First-principles data

NdIr2Si2 (I4/mmm) by r2SCAN => volume 17 Å³/atom
Cs8(N3)7(OH) (Pmm2) by r2SCAN => volume 22 Å³/atom
trigonal LiYMgN<sub>2</sub> (P3m1, No. 156) by r2SCAN => volume 12 Å³/atom
wurtzite MgTe (P63mc) by r2SCAN+rVV10 => volume 33 Å³/atom; vs experiment: volume 32.42 Å³/atom (diffraction)
GeNb2Te4 (P21/c) by r2SCAN+rVV10 => volume 27 Å³/atom
tetragonal AgBiCu<sub>15</sub>Ga<sub>8</sub>Al<sub>7</sub>Te<sub>32</sub> (P-4, No. 81) by HSEsol => volume 27 Å³/atom
rhombohedral Sr<sub>2</sub>TeS (R-3m, No. 166) by r2SCAN+rVV10 => volume 32 Å³/atom
Y2CuAu3 (Cm) by r2SCAN => volume 21 Å³/atom
rhombohedral Tl<sub>4</sub>Ta<sub>3</sub>WO<sub>12</sub> (R-3m, No. 166) by r2SCAN+rVV10 => volume 15 Å³/atom
cubic Co<sub>7</sub>NiGe<sub>16</sub> (Fm-3m, No. 225) by r2SCAN => volume 15 Å³/atom
La4Mo6O23Te (P1) by r2SCANh => volume 16 Å³/atom
KBeB3O6 (C2221) by r2SCAN => volume 12 Å³/atom
tetragonal Co<sub>6</sub>AlSi (P4/mmm, No. 123) by r2SCAN => volume 11 Å³/atom
orthorhombic PoO<sub>2</sub> (Pbca, No. 61) by r2SCAN => volume 15 Å³/atom; vs experiment: PoO2 (Fm-3m): volume 15.33 Å³/atom (diffraction)
orthorhombic Co<sub>3</sub>Ga<sub>2</sub>B<sub>3</sub> (Cmcm, No. 63) by r2SCAN => volume 10 Å³/atom
LaFe4P2 (P42/mnm) by r2SCAN => volume 15 Å³/atom
monoclinic Na<sub>2</sub>HgCd<sub>2</sub>Te<sub>4</sub> (C2/c, No. 15) by r2SCAN => volume 32 Å³/atom
rhombohedral Li<sub>3</sub>Ni<sub>2</sub> (R-3m, No. 166) by PBEsol => volume 12 Å³/atom
Ni2ZrAl (Fm-3m) by r2SCAN => volume 14 Å³/atom
BiTeI (P-3m1) by rev-vdW-DF2 => volume 38 Å³/atom
triclinic LaMoO<sub>5</sub> (P-1, No. 2) by r2SCAN+U => volume 14 Å³/atom
monoclinic Mg<sub>8</sub>Hg<sub>6</sub>AlRuTe<sub>16</sub> (Cm, No. 8) by r2SCAN+rVV10 => volume 33 Å³/atom
monoclinic Sr<sub>2</sub>Pd<sub>5</sub>Pt<sub>2</sub>CuSi<sub>8</sub> (C2, No. 5) by r2SCAN => volume 18 Å³/atom
cubic Mg<sub>31</sub>BeSe<sub>32</sub> (P-43m, No. 215) by HSEsol => volume 26 Å³/atom
orthorhombic NiZnSi (Pnma, No. 62) by r2SCAN => volume 13 Å³/atom
LiNbO2F2 (P21/c) by r2SCAN+rVV10 => volume 11 Å³/atom
tetragonal ZnTi<sub>2</sub>O<sub>4</sub> (P4<sub>1</sub>2<sub>1</sub>2, No. 92) by r2SCAN => volume 11 Å³/atom
monoclinic CsBa<sub>2</sub>AgHg<sub>2</sub>Te<sub>2</sub>Se<sub>2</sub>F<sub>2</sub> (Cm, No. 8) by r2SCAN+rVV10 => volume 29 Å³/atom
tetragonal HfGeO<sub>4</sub> (I4<sub>1</sub>/a, No. 88) by r2SCAN => volume 10 Å³/atom; vs experiment: volume 10.34 Å³/atom (diffraction)
rhombohedral Ti<sub>2</sub>Ta<sub>2</sub>Mo<sub>3</sub>Si<sub>2</sub>N<sub>10</sub> (R3m, No. 160) by r2SCAN => volume 10 Å³/atom
orthorhombic MnGe<sub>7</sub>V<sub>8</sub>O<sub>32</sub> (Fmm2, No. 42) by r2SCAN+U => volume 10 Å³/atom
K7La5H2O10 (C2/m) by r2SCAN => volume 19 Å³/atom